Simulation summary

Cd₃Zn₂Te₅ (R3m), uniaxially strained by +1.5% along [112̄0] by DFT-HSE06 -> computed band gap 1.54 eV; vs experiment: Zn0.40Cd0.60Te (alloy, F-43m): band gap 1.84 eV (film, 4.5 K, exciton photoluminescence plus binding energy)
Ag₂GaInS₄ (I4̄) by DFT (LDA) -> computed band gap 0.50 eV
Zn₇Rh₂ (P3̄1m) by DFT-r2SCAN -> computed band gap 0.00 eV
Ag₅Pt (Pmmm) by DFT-r2SCAN -> computed band gap 0.00 eV
TaPt (P4/nmm), (100) in-plane biaxial strain of +1.5% by DFT-PBEsol -> computed band gap 0.00 eV; vs experiment: unstrained TaPt (phase not stated): band gap 0 eV (a metal, no gap)
KBaSeCl (P4/mmm) by M06-2X -> computed band gap 5.32 eV
TiPtSi (P-62m) by DFT (LDA) -> computed band gap 0.00 eV
NaCaAt₃ (P6₃/mmc) by DFT-r2SCAN -> computed band gap 2.23 eV
aluminum oxide chloride (Pmmn) by HLE17 -> computed band gap 6.73 eV
CsY₂TlSe₄ (P6̄m2), uniaxially strained by +1% along [0001] by M06-SX -> computed band gap 2.53 eV
Cu₂InBSe₄ (I4̄) by M06-2X -> computed band gap 4.61 eV
Ta₂HfSi₂C₅ (P3m1) by DFT-HSE06 -> computed band gap 0.00 eV
Zn₂SSe (I4̄2d) by PBEsol+D3(BJ) -> computed band gap 1.55 eV
Ga4BAs3Sb2 (Cm) by evGW0@PBEsol -> computed band gap 0.88 eV
RuIr (P4/nmm), on the lattice of RuNi by DFT-HSE06 -> computed band gap 0.00 eV
AlIn₂N₃ (Imm2) by DFT-PBEsol -> computed band gap 0.52 eV
Sr₄N₂Se (Cmcm) by DD-r2SCANH -> computed band gap 1.57 eV
HfFeIrIn (F4̄3m), (110) plane strained biaxially by +2.4%, remaining dimensions unchanged by OFR2 -> computed band gap 0.00 eV
La₄Se₃SCl₄ (Pm) by HISS+SOC -> computed band gap 2.44 eV
CdHg₂SSe₂ (Cmc2₁) by r2SCANh -> computed band gap 0.63 eV
palladium, (110) in-plane biaxial strain of -1.6% by PBEsol+DMFT -> computed band gap 0.00 eV; vs experiment: unstrained Pd (Fm-3m): band gap 0 eV (a metal, no gap)
tetragonal zircon BiVO4 (I41/amd) by mBEEF -> computed band gap 2.86 eV
BiSb3S4TeSe (Cm) by DD-RSH-CAM -> computed band gap 0.88 eV
Hf3S4Te2 (P3m1) by v2-sregTM -> computed band gap 0.00 eV
Ge4O2SBr2 (C2/m) by DFT-HSE06 -> computed band gap 1.76 eV
Ag₂Cu₃ (R3̄m) by DFT-r2SCAN -> computed band gap 0.00 eV
Ta₈AlGaGe₂ (P422), (001) in-plane biaxial strain of +1.2% by HISS+SOC -> computed band gap 0.00 eV
BaCaIn2Al2Te8 (P422), -3% biaxial strain in the (001) plane, other dimensions held by DFT-HSE06 -> computed band gap 1.31 eV
Mg₂ZnCdTe₄ (Pm), (001) in-plane biaxial strain of +1.2% by B1WC -> computed band gap 2.25 eV
ZrGe₄SiN₈ (R3m) by GW (G0W0@r2SCAN) -> computed band gap 2.62 eV
MgCd₃Te₄ (P3m1), uniaxial ε_[11̄00] = +2%, ε⊥ = 0 by RS-DDH -> computed band gap 1.81 eV
CaMg₃Se₄ (Cm), external pressure of 3 GPa by GW (G0W0@r2SCAN) -> computed band gap 3.51 eV